Crystal  Symmetry  Case  Functional  Remark  Result  lab value
Ca6TiO8  Fm-3m, no. 225  -  r2SCAN, of the electrons alone, at long wavelengths  -  linear birefringence 0.000; optical index n 1.892  -
Hf2Ni2Rh4B  I4/mmm  (112) surface  r²SCAN  -  surface energy γ 2.7 J/m²  -
Ce2Ni3ZnSi4  P-4m2, no. 115  -  r²SCAN  -  net spin moment 0.0 μ_B/atom  -
tetragonal spinel Mn2TiO4  -  -  r2SCAN+U  -  phonon mean free path at 50% cumulative lattice thermal conductivity at room temperature (BTE, r2SCAN+U) 92.6 nm; proportion of heat-carrying phonon scattering due to four-phonon processes at room temperature in r2SCAN+U 6.06 %  -
Ca2Zn7Ga  Amm2, no. 38  (100) face  r²SCAN  -  surface energy γ 1.0 J/m²  -
SrRh2  Fd-3m  -  r2SCAN+rVV10  -  theoretical VBM–CBM gap 0.0 eV  band gap 0 eV (a metal, no gap)
ScInTe3  R3m  temperature: 300  Boltzmann equation in the hybrid HSE06+D3  relaxed again to a volume 9% smaller than its try's  average κL at room temperature (HSE06, BTE) 4.30 W/(m·K); smallest principal value of the lattice thermal conductivity tensor at room temperature (HSE06) 2.18 W/(m·K); lattice thermal conductivity anisotropy ratio κ_max/κ_min at room temperature (BTE, HSE06) 2.46; mean frequency-normalised phonon linewidth at room temperature from HSE06 Boltzmann transport 1.10 %; relative coherence contribution to the lattice thermal conductivity at room temperature (BTE, HSE06) 1.09 %  -
MgNbPd6  P4/mmm, no. 123  -  r²SCAN  -  bulk modulus K 171 GPa  -
Ni7Si3  C2/m, no. 12  -  r²SCAN  -  formation enthalpy -0.5 eV/atom  -
LiNb3O8  P21/c  -  HSE06, of the electrons alone, at long wavelengths  -  linear birefringence 0.096; optical index n 2.175  -
AlTa4Te8  F-43m  -  r²SCAN  -  atomic volume 27 A^3/atom  -
ZnGeAsP  I212121, no. 24  -  r2SCAN+rVV10  -  lattice contribution to the thermal conductivity along a at room temperature (Boltzmann transport, r2SCAN functional) 22.84 W/(m·K); r2SCAN lattice thermal conductivity κL in the b direction at room temperature from the phonon Boltzmann equation 24.43 W/(m·K); κL along c at room temperature (r2SCAN-BTE) 22.35 W/(m·K); MFP below which phonons contribute 50% of κ_lat at room temperature (r²SCAN, BTE) 294.0 nm; directionally averaged lattice thermal conductivity κl at room temperature for a monoisotopic composition (Peierls–Boltzmann equation, r2SCAN) 24.22 W/(m·K); four-phonon contribution to the total scattering rate of heat-carrying phonons at room temperature (BTE, r2SCAN) 7.9 %  -
MgGa2SnN4  I-42m, no. 121  -  r²SCAN  -  ε∞ 5.73; minimum optical phonon frequency at q = 0 177 cm⁻¹; max. Gamma-point phonon frequency (incl. LO/TO splitting) 720 cm⁻¹; average frequency ω_avg of the polar lattice vibrations 516 cm⁻¹  -
antiperovskite Er3TlC  -  (210) face  r²SCAN  -  surface energy γ 1.6 J/m²  -
Ba2Pb3O8  C2/m, no. 12  -  r²SCAN  -  net spin moment 0.0 μ_B/atom  -
alpha-As  -  -  LDA  -  formation enthalpy 0.0 eV/atom  As (yellow): formation enthalpy 14.6 kJ/mol (relative to grey arsenic)